First-principles data

Experiment gives Mo0.25W0.75S2 (alloy, P63/mmc) an optical gap of 1.9 eV (1 layer, reflectance contrast at room temperature). ordered Mo0.25W0.75S2 in Imm2 ((010) in-plane biaxial strain of -3%) was studied in r²SCAN+rVV10, where its calculated smallest direct gap equals 1.561 eV.
Sr2SbCl in P3m1 was studied in DFT-PBEsol, where its ΔH_f equals -1.53 eV atom⁻¹.
Within DFT (LDA), BiNbNa2O6 in R3 (remark: doubtful) is found to have a harmonic average of the effective mass of holes over crystal directions of 2.959 m0.
Within DFT-PBE, Ni2Cs2Cl3I3 in Cm (spin polarisation off) is found to have a V/N of 33.2 Å³ per atom.
Within DFT-PBEsol, lead sulfite in P21/m (+2% axial strain along [001] at fixed cross-section) is found to have an E(ε) − E(0) of 1.235 meV per atom and a tension-positive uniaxial stress of 1.513 GPa.
NbMo2TiO8 in C2/m was studied in HSE03 (remark: not the ground state), where its calculated E_g equals 0.00 eV.
TiHfPb2O6 in P4mm ((001) in-plane biaxial strain of -0.8%) was studied in DFT-PBEsol, where its harmonic average of the effective mass of holes over crystal directions equals 0.529 m0.
Al7P6As in Cm was studied in DFT-PBEsol (remark: doubtful), where its electron effective mass equals 0.32 m0.
Measurements on GeO2 (P42/mnm) find a formation enthalpy of -138.7 kcal/mol (tetragonal, 298 K). Within DFT (LDA), rutile germanium dioxide (remark: doubtful: it includes the strain energy of another functional's geometry) is found to have a ΔH_f of -2.03 eV atom⁻¹.
Within CHGNet 0.3.0 (machine-learned potential), orthorhombic zinc silicon nitride (-3% [010] uniaxial strain) is found to have an E(ε) − E(0) of 6.348 meV per atom and a tension-positive uniaxial stress of -6.058 GPa.
GaInLa in P-6m2 ((10-10) in-plane biaxial strain of +0.75%) was studied in DFT-PBEsol, where its V/N equals 26.0 Å³ per atom.
Within SevenNet-0 (machine-learned potential), GaAu2Gd2Sb in P-6m2 is found to have a lowest zone-center optical phonon frequency (negative if imaginary) of -56.32 cm^-1.